Computed values

Crystal, Space group, Case, Method, Volume [Å³ per atom], expt.
InOSe2Y, P4/nmm, -, DFT-HSE06, 21.2, -
Ta4Nb3, P6/mmm, -3.6% biaxial strain in the (0001) plane, DFT-HSE06, 17.6, -
AlAs4BGa2, P3m1, -, GFN1-xTB (tight binding), 20.6, -
Ca5N4SeSr3, Cm, -, DFT-r2SCAN, 24.4, -
BiHgSbSn, I212121, -, DFT (LDA), 34.7, -
InGa3P3Sb, Pm, -, DFT-r2SCAN, 23.7, -
AsBiSeTe2, R-3m, -, r2SCAN+rVV10, 29.6, -
hexagonal perovskite Ba5O15Ta4, -, -, DFT-r2SCAN, 14.4, volume 14.23 Å³/atom (diffraction)
HgMg3S2Se2, Pmm2, -, DFT-r2SCAN, 25.2, -
AsGaIn5P5, Pmm2, -, DFT-r2SCAN, 25.2, -
Pt2Ag, I4/mmm, -, optB88-vdW, 16.3, -
CHf3N2, Immm, -, BEEF-vdW, 12.0, -
BaP2Ti2, I4/mmm, -, PET-OMat-S (machine-learned potential), 22.3, -
Pb3S4Se2Sn3, P3m1, +2% uniaxial strain along [0001], DFT-r2SCAN, 27.0, -
CaO3Sn, R-3, -, MACE-MPA-0+D3(BJ) (machine-learned potential), 13.6, volume 13.29 Å³/atom (diffraction)
AuGaTe2, I-42d, -, DFT-r2SCAN, 30.1, -
NiSiZr, C2/m, -, DFT-HSE06, 14.9, -
Ag2MgS4Si, Pmn21, -, AM05, 21.6, -
InLiMn2Sn2, Imma, -, MACE-MPA-0 (machine-learned potential), 20.7, -
MoSi4Ti2Zr, Pm, -, DFT-PBEsol, 15.0, -
Y2Si3N6, C2/m, -, DFT-PBEsol, 12.4, -
ZrSnSSe3, Cm, -, PET-MAD-S 1.6+D3(BJ) (machine-learned potential), 25.2, -
CoH6La, R-3m, -, DFT-r2SCAN, 8.4, -
AlBN2, Pc, +1.5% uniaxial strain along [001], rev-vdW-DF2, 9.2, -
Br2Cl4Cs2Zr, C2/m, -, DFT-PBEsol, 31.8, -
MgCd5HfO8, Immm, -, MACE-MPA-0 (machine-learned potential), 13.9, -
CdSe2Te3Zn4, R3m, -, DFT-r2SCAN, 27.4, -
Cu2Al2S2TeSe, P1, -, PET-OMAD-S (machine-learned potential), 20.8, -
CNiRh2Zn, P4/mmm, -, DFT (LDA), 11.6, -
In3As2, R-3m, -, DFT-HSE06, 24.3, -
GaS, R-3m, -1% uniaxial strain along [0001], rev-vdW-DF2, 21.7, unstrained GaS (P63/mmc): volume 21.57 Å³/atom (diffraction)
AlBP2, P3m1, at 5 GPa, PBEsol+D3(BJ), 14.8, -